Calculations on neutral V_{Al} (next to 6 Al, 4 Cu and 1 Ni) in intermetallic CoNiCu₂Al₆ (P3m1, trigonal) (30-atom cell, from the pure elements) with DFT (PBEsol) yield a defect formation energy of 2.42 eV.
With HSE06@PBE, we obtain for a two-dimensional (2D) nanosheet of ε-GaTe (2 layers) an ionization energy of 5.19 eV. As measured, GaTe (C2/m) has an ionisation energy of 4.95 eV.
Calculations on a neutral Te-on-Zn antisite (site 2 of 2) in MgZnTe2 (R3m) (32-atom cell) with optB88-vdW yield a theoretical widest gap near the Fermi level of 0.482 eV and a theoretical gap between filled and empty levels of 0.482 eV.
With spline MEAM (force field), we obtain for body-centered cubic Mo a volume of 15.9 Å³/atom. Experiment gives it a volume of 15.58 Å³/atom (diffraction).